Calculated properties

Formula & Symmetry & System & experimental value & Functional & Remark & Result \\
\hline
GaP & I4̄m2, No. 119 & under +2.4% of biaxial strain in the (001) plane & - & DFT-PBE & - & lattice constant a 3.985 Å; lattice constant c 5.392 Å \\
fluorite-type CoSi₂ & Fm3̄m, No. 225 & (1 1 1) facet, 9.2 Å film & - & DFT-PBEsol & - & mean density of states in a window of roughly ±0.2 eV centred on EF 0.699 states/eV per atom \\
Na3AsS4 & P-421c & - & - & DFT-PBEsol & - & heat of formation -0.8 eV/atom \\
TiO2 & - & (110) film, about 13 Å thick & - & DFT (LDA) & - & lattice constant a 2.921 Å; length of lattice vector b 6.439 Å; mean NN distance 1.856 Å; separation of the outermost nuclei along the surface normal 12.39 Å \\
GeSiN₂O & Cm, No. 8 & (0 1 0) facet, 9.0 Å film & - & PBE+D3(BJ) & - & ionisation energy 6.4 eV \\
MgGa₃ & P6₃/mmc, No. 194 & Pb_Mg center, 1 in 6 & - & SCAN & doubtful: it includes the strain energy of another functional's geometry & substitution energy E_sub 1.4 eV \\
Si₃GeSn₂ & Imm2, No. 44 & (1 0 0) facet, 8.2 Å film, hydrogen-capped & - & DFT-PBEsol & - & conduction band minimum below the vacuum level 3.6 eV \\
CsSbF₆ & R3̄, No. 148 & - & volume 18.62 Å³/atom (diffraction) & DFT (LDA) & - & average volume per atom 16 Å³ per atom \\
CdPbSTe & R3m & (11-20) surface, 4.2 Å film & - & DFT (LDA) & - & conduction band minimum below the vacuum level 3.6 eV \\
MgZnAl₄O₈ & F4̄3m, No. 216 & Va_O⁰ center (next to 3 Al and 1 Zn), 28-atom cell, from the pure elements & - & SevenNet-l3i5 (machine-learned potential) & - & formation enthalpy 6.2 eV \\
hexagonal Rb3Sb & P63/mmc & (0001) surface, 22.3 Å film & Rb3Sb (cubic): electron affinity 1.2 eV (p-type) & DFT-PBEsol & - & conduction band minimum below the vacuum level 1.9 eV \\
geikielite (MgTiO₃) & R3̄, No. 148 & (0001) facet, 14.0 Å film & - & DFT-PBE & - & ionisation energy 4.3 eV \\
SnGeSi14 & Amm2 & - & - & PET-MAD-S 1.6 (machine-learned potential) & - & Hill shear modulus 50.73 GPa; Hill-averaged Young's modulus 126.1 GPa; highest Γ-point phonon frequency of the simulation cell 503.7 cm-1; energy of mixing ΔE_mix (reference states: GeSi₇ and SnSi₇, both in space group Pmm2) 3.927 meV per atom \\
YCl & R3̄m, No. 166 & - & - & r2SCAN+D3(BJ) & - & lattice constant a 3.733 Å; lattice constant c 27.80 Å; ρ 3.692 g/cm^3; mean NN distance 2.761 Å; average interlayer spacing 9.266 Å \\
YSc₂N₃ & I4/mmm, No. 139 & O_N center (next to 5 Sc and 1 Y), 1 in 15 & - & DFT (LDA) & - & substitution energy E_sub -3.3 eV \\
chalcopyrite MgGeP₂ & - & (1 1 0) facet, 4.1 Å film & - & DFT-PBEsol & - & conduction band minimum below the vacuum level 4.2 eV \\
In₂GaS₃ & - & two-dimensional crystal & - & DFT-PBEsol & - & ionisation energy 6.3 eV \\
α-W & - & Va_W⁰ center, 32-atom cell, from the pure elements & W (Im-3m): vacancy formation energy 4 eV (positron annihilation) & PET-OMAD-S (machine-learned potential) & - & formation enthalpy 3.5 eV \\
ordered GaSe₀.₅S₀.₅ & - & S_Se⁰ center in a sheet, 32-atom cell & - & PBE+D3 & - & theoretical widest DOS gap near the Fermi level EF 1.978 eV; theoretical energy separation between the highest filled and lowest empty states 1.978 eV \\
Mn₂Co₄GaSi & R3̄m, No. 166 & Mn_Si⁰ center, 32-atom cell & - & DFT-r2SCAN & - & mean density of states in a window of roughly ±0.4 eV centred on EF 0.463 states/eV per atom; spin polarisation near the Fermi level 58.12 %; total magnetic moment per cell 39.33 μ_B; highest spin moment of any atom 3.041 μ_B \\
Pb₂SnS₃ & P3̄m1, No. 164 & - & - & DFT-PBE & - & lattice constant a 4.212 Å; lattice constant c 10.33 Å \\
body-centered cubic K & - & - & - & r2SCAN+D3(BJ) & - & mean density of states in a window of roughly ±0.4 eV centred on EF 0.712 states/eV per atom \\
Fe2O3 & R-3c & (0001) surface, 8.8 Å film & - & DFT-PBEsol & - & mean NN distance 1.839 Å; distance between the top and bottom atomic planes of the slab 7.521 Å; minimum nearest-neighbour distance 1.804 Å \\
HfZr2N3 & P-3m1 & Nb substituting for Zr (site 1 of 2), 25% Nb & - & DFT-PBE & - & lattice constant a 3.141 Å; lattice constant c 16.48 Å; average nearest-neighbor distance at the 6-coordinate dopant site 2.243 Å; ΔV/V (per-atom volumes) -2.124 % \\